Computed values

[r2SCAN] Cd24O32RuZn7 (#8) (remark: the magnetic order is undecided): largest atomic magnetic moment = 2.78 Bohr magnetons, μ0M = 0.00 T, magnitude of the spin polarisation of the Fermi-level density of states = 0.00 %, magnetic energy difference ΔE = E_other − EFM (lowest-energy other order) = -1 meV per magnetic atom
[r2SCAN] SmMn6Ge6 (P6/mmm) (remark: 4f moments left out): largest atomic magnetic moment = 2.49 Bohr magnetons, μ0M = 0.00 T, magnitude of the spin polarisation of the Fermi-level density of states = 0.00 %, magnetic energy difference ΔE = E_other − EFM (lowest-energy other order) = -16 meV per magnetic atom
[r2SCAN] V5Ge3C (P63/mcm): largest atomic magnetic moment = 0.87 Bohr magnetons, μ0M = 0.00 T, magnitude of the spin polarisation of the Fermi-level density of states = 0.00 %, magnetic energy difference ΔE = E_other − EFM (lowest-energy other order) = -9 meV per magnetic atom
[HSEsol] FeAl15Sn8O32 (P1) (remark: the magnetic order is undecided): largest atomic magnetic moment = 3.75 Bohr magnetons, μ0M = 0.08 T
[r2SCAN] half-Heusler IrMnSb (#216) (remark: the magnetic order is undecided): largest atomic magnetic moment = 3.81 Bohr magnetons, μ0M = 0.70 T, magnitude of the spin polarisation of the Fermi-level density of states = 17 %, magnetic energy difference ΔE = E_other − EFM (lowest-energy other order) = 0.0 meV per magnetic atom; vs experiment: saturation moment per atom 1.27 μB (C1_b half-Heusler)
[r2SCAN] CuO3SSr2V (#129) (remark: the magnetic order is undecided): largest atomic magnetic moment = 1.45 Bohr magnetons, μ0M = 0.00 T, magnitude of the spin polarisation of the Fermi-level density of states = 0.00 %, magnetic energy difference ΔE = E_other − EFM (lowest-energy other order) = -1 meV per magnetic atom
[r²SCAN+U+rVV10] MnV2O5 (Cmcm): largest atomic magnetic moment = 4.08 Bohr magnetons, μ0M = 0.00 T, magnetic energy difference ΔE = E_other − EFM (lowest-energy other order) = -8 meV per magnetic atom
[r2SCAN] Heusler AlCo2Ta: largest atomic magnetic moment = 1.18 Bohr magnetons, μ0M = 0.45 T, magnitude of the spin polarisation of the Fermi-level density of states = 100 %, magnetic energy difference ΔE = E_other − EFM (lowest-energy other order) = 133 meV per magnetic atom; vs experiment: ordered moment 0.75 μB (for Co), saturation moment per atom 0.375 μB
[r²SCAN+U+rVV10] neodymium orthoferrite (NdFeO3) (#62) (remark: 4f moments left out): largest atomic magnetic moment = 3.92 Bohr magnetons, μ0M = 0.00 T, magnetic energy difference ΔE = E_other − EFM (lowest-energy other order) = -234 meV per magnetic atom; vs experiment: ordered moment 4.6 μB (orthorhombic perovskite, for Fe, neutron diffraction), saturation magnetisation 0.006195 T (weak ferromagnetism of canted antiferromagnet)
[r2SCAN] MoSi2-type FeAl2 (I4/mmm): largest atomic magnetic moment = 0.91 Bohr magnetons, μ0M = 0.00 T, magnitude of the spin polarisation of the Fermi-level density of states = 0.00 %, magnetic energy difference ΔE = E_other − EFM (lowest-energy other order) = -18 meV per magnetic atom
[r2SCAN] Ge3Mn5 (#193): largest atomic magnetic moment = 3.45 Bohr magnetons, μ0M = 1.60 T, magnitude of the spin polarisation of the Fermi-level density of states = 8 %, magnetic energy difference ΔE = E_other − EFM (lowest-energy other order) = 14 meV per magnetic atom; vs experiment: ordered moment 2.6 μB (hexagonal D8_8 Mn5Si3-type, for Mn, magnetometry), saturation magnetisation 1.24 T
[r²SCAN+rVV10] CuMg24Te32Zn7 (#111): largest atomic magnetic moment = 0.28 Bohr magnetons, μ0M = 0.00 T, magnetic energy difference ΔE = E_other − EFM (lowest-energy other order) = -1 meV per magnetic atom
[r2SCAN] Ag16AuCu8O32P7 (#1) (remark: the magnetic order is undecided): largest atomic magnetic moment = 0.61 Bohr magnetons, μ0M = 0.06 T, magnetic energy difference ΔE = E_other − EFM (lowest-energy other order) = 1 meV per magnetic atom
[r2SCAN] FePd12Ti3 (#187): largest atomic magnetic moment = 3.65 Bohr magnetons, μ0M = 0.00 T, magnitude of the spin polarisation of the Fermi-level density of states = 0.00 %, magnetic energy difference ΔE = E_other − EFM (lowest-energy other order) = -43 meV per magnetic atom
[r²SCAN+U+rVV10] Mo2NbO6 (#102): largest atomic magnetic moment = 1.66 Bohr magnetons, μ0M = 0.00 T
[r2SCAN] Ni16Y2Zn (#160): largest atomic magnetic moment = 0.56 Bohr magnetons, μ0M = 0.36 T, magnitude of the spin polarisation of the Fermi-level density of states = 70 %, magnetic energy difference ΔE = E_other − EFM (lowest-energy other order) = 29 meV per magnetic atom